{"formula": "tetragonal RuCoSi₂", "sg": "No. 123", "xc": "PET-OMat-S (machine-learned potential)", "remark": "without LO-TO splitting", "highest optical phonon frequency at Γ [cm⁻¹]": 454}
{"formula": "zinc-blende GaAs", "sg": "F-43m", "case": "at 1 GPa", "xc": "HSE06@PBE", "calculated direct band gap [eV]": 1.384, "expt.": "GaAs (zincblende, F-43m) at ambient pressure: band gap 1.43 eV"}
{"formula": "B2 PdCu", "sg": "Pm-3m", "case": "+1.5% biaxial strain in the (110) plane", "xc": "r2SCAN", "average Fermi velocity [10⁵ m/s]": 4.348, "free-carrier plasma energy averaged over all directions [eV]": 5.882, "direction-averaged ρλ [10⁻¹⁶ Ω m²]": 10.08, "strain energy [meV per atom]": 4.925, "average in-plane stress (tensile positive) [GPa]": 3.862}
{"formula": "cubic BaF₂", "sg": "No. 225", "case": "at 4 GPa", "xc": "PBEsol", "remark": "without LO-TO splitting", "highest optical phonon frequency at Γ [cm⁻¹]": 268, "expt.": "BaF2 (fluorite, Fm-3m) at ambient pressure: highest zone-centre phonon 240.9 cm⁻¹ (single crystal, 300 K, Raman spectroscopy)"}
{"formula": "SrRh2", "sg": "Fd-3m", "xc": "PET-OMat-S (machine-learned potential)", "V/N [Å³/atom]": 19.5}
{"formula": "wurtzite AlN", "sg": "P63mc", "case": "at 20 GPa", "xc": "PBEsol", "remark": "without LO-TO splitting", "highest optical phonon frequency at Γ [cm⁻¹]": 787, "expt.": "AlN (F-43m): highest zone-centre phonon 646 cm⁻¹ (film, infrared spectroscopic ellipsometry)"}
{"formula": "cubic Mg₂Si", "sg": "No. 225", "case": "+1% biaxial strain in the (110) plane", "xc": "PET-OMAD-S (machine-learned potential)", "strain energy [meV per atom]": 1.551, "average in-plane stress (tensile positive) [GPa]": 1.169}
{"formula": "ZnO", "sg": "F-43m", "xc": "PBEsol", "V/N [Å³/atom]": 11.8, "expt.": "ZnO (P63mc): volume 11.80 Å³/atom (diffraction)"}
{"formula": "zincblende CdS", "case": "-2.25% biaxial strain in the (111) plane, other dimensions held", "xc": "GLLB-SC", "direction-averaged hole mass mh (harmonic mean) [m_e]": 0.393, "expt.": "unstrained CdS (phase not stated): hole mass 0.8 m_e (weighted average)"}
{"formula": "C15 CaIr₂", "xc": "PBEsol", "V/N [Å³/atom]": 17.5}
{"formula": "Nb", "sg": "Im-3m", "xc": "PBEsol", "bulk elastic modulus [GPa]": 184, "expt.": "bulk modulus 170 GPa (polycrystal, 293 K)"}
{"formula": "B2AsN", "sg": "P-4m2", "xc": "PBE", "vt (polycrystal) [km/s]": 5.953, "Debye temperature (elastic) [K]": 914.4}